Computed values

Task: estimate the HSE06 result for Co1 Ni1 Te2 Y6 (#6).
Answer: near-Fermi-level density of states (DOS, window half-width ≈ 0.4 eV) 0.651 states/eV per atom and enthalpy of mixing ΔH_mix from the P21/m end members Y3CoTe and Y3NiTe 7.275 meV atom⁻¹

Q: What does PBEsol give for marcasite-type cobalt diselenide (010) (8.6 Å film)?
A: The E_surf is 0.6 J/m2.

Task: estimate the PET-OMat-S (machine-learned potential) result for SrCaGe2N2 (P21/m).
Answer: atomic volume 18 A^3/atom

Q: What does DD-RSH-CAM give for Au_Ag (10-fold site) in Ag1 O2 Sr1 (#12) (1 in 6)?
A: The calculated largest energy gap near the Fermi level is 1.747 eV and the calculated E_gap (HOMO-LUMO) is 1.747 eV.

Task: estimate the BEEF-vdW result for Al substituting for Ni in NiCr2O4 (I41/amd) (1 in 4) (remark: doubtful: it includes the strain energy of another functional's geometry).
Answer: energy of substitution -6.5 eV

Q: What does HISS give for neutral V_W in Ge4 Mo1 W1 (#65) (36-atom cell)?
A: The near-Fermi-level density of states (DOS, window half-width ≈ 0.4 eV) is 0.119 states/eV per atom.

Q: What does r2SCAN give for the (010) surface of Ga2Si2O7 (P21/c) (14.1 Å film)?
A: The E_vac − E_CBM is 4.6 eV.

Q: What does r2SCAN give for a neutral Sn-on-Te antisite (next to 2 Re and 1 Sn) in Re3SnS4Te4 (R3m) (24-atom cell)?
A: The near-Fermi-level density of states (DOS, window half-width ≈ 0.4 eV) is 0.397 states/eV per atom.

Q: What does HISS+SOC give for a (010) film of Bi1 Cs1 Rb1 Tl1 (about 9 Å thick (on the ordered crystal's own axes), with Na for the outermost Rb)?
A: The ionization energy is 2.1 eV.

Q: What does rVV10 give for Pd2 W1 (#71)?
A: The near-Fermi-level density of states (DOS, window half-width ≈ 0.4 eV) is 0.561 states/eV per atom.

Q: What does HSE06 give for Ag2AlGaSTe3 (P1)?
A: The average bond length from Al to its 4 closest atoms is 2.537 angstrom.

Q: What does r2SCAN+rVV10 give for a sheet of S4 Sn1 W1 (#59) (3 layers)?
A: The mean distance to the closest neighbouring atom is 2.444 angstrom, the thickness excluding van der Waals radii is 15.08 angstrom and the mean layer spacing is 5.990 angstrom.

Q: What does HSE06 give for a (100) film of C1 Ge2 Mo2 Y2 (about 9 Å thick (on the ordered crystal's own axes))?
A: The near-Fermi-level density of states (DOS, window half-width ≈ 0.2 eV) is 0.369 states/eV per atom.

Task: estimate the LDA (VWN) result for Mn1 Mo1 Ta2 (110) (#123) (11.0 Å film).
Answer: calculated band gap 0.0 eV

Task: estimate the r2SCAN result for L11 PtCu (#166).
Answer: a-axis lattice constant 10.90 angstrom and unit cell dimension c 12.70 angstrom
Experimentally, it has a = 2.7, c = 12.9 Å (L1_1 (rhombohedral, ordered)).

Q: What does r2SCAN give for ruthenium monoboride (#187)?
A: The a-axis lattice constant is 2.860 angstrom and the unit cell dimension c is 2.847 angstrom.
In the lab, it shows a = 2.851, c = 2.855 Å (experimental value quoted from the source's ref. 10).